Computed values

| compound | space group | system | observed | method | remark | result |
|---|---|---|---|---|---|---|
| MgSbSe₂I | C2/m | uniaxial [100] strain of +0.8% | - | r2SCAN meta-GGA | - | strain energy Es 0.219 meV atom⁻¹; longitudinal stress in uniaxial tension (+) or compression (−) 0.305 GPa |
| AgAlSTe | Cc | - | - | DFT (PBEsol) | doubtful | average electronic part of the relative permittivity 7.786; mean long-wavelength refractive index 2.790 |
| HfSSe | P3m1 | under an applied pressure of 6 GPa | - | r2SCAN+D3(BJ) | without LO-TO splitting | highest phonon wavenumber at q = 0 (without LO–TO splitting) 351 cm⁻¹ |
| InGa4Sb5 | Imm2 | - | - | r2SCAN meta-GGA | - | volume per atom 30.0 A^3/atom |
| scheelite NbLaO₄ | - | - | NbLaO4 (C2/c): volume = 13.85 Å³/atom (diffraction) | SOGGA | - | volume per atom 13.7 A^3/atom |
| MoNbGe₄ | C2/m | - | - | DFT (PBEsol) | - | lowest optical phonon frequency at Γ (imaginary shown as negative) 147.1 cm⁻¹; e-ph coupling constant 0.235; electron mean free path at 300 K 10.31 nm |
| TiTaSi₄ | Cm | - | - | r2SCAN meta-GGA | - | density of states N(E) averaged over approximately EF ± 0.2 eV 0.403 states/eV per atom; Drude ħω_p (rms average over x, y and z) 4.045 eV; ⟨ρλ⟩ (orientational average) 15.89 10⁻¹⁶ Ω m² |
| NbScLaNaO₆ | R3 | - | - | optB88-vdW | - | electron band mass 2.57 m_0 |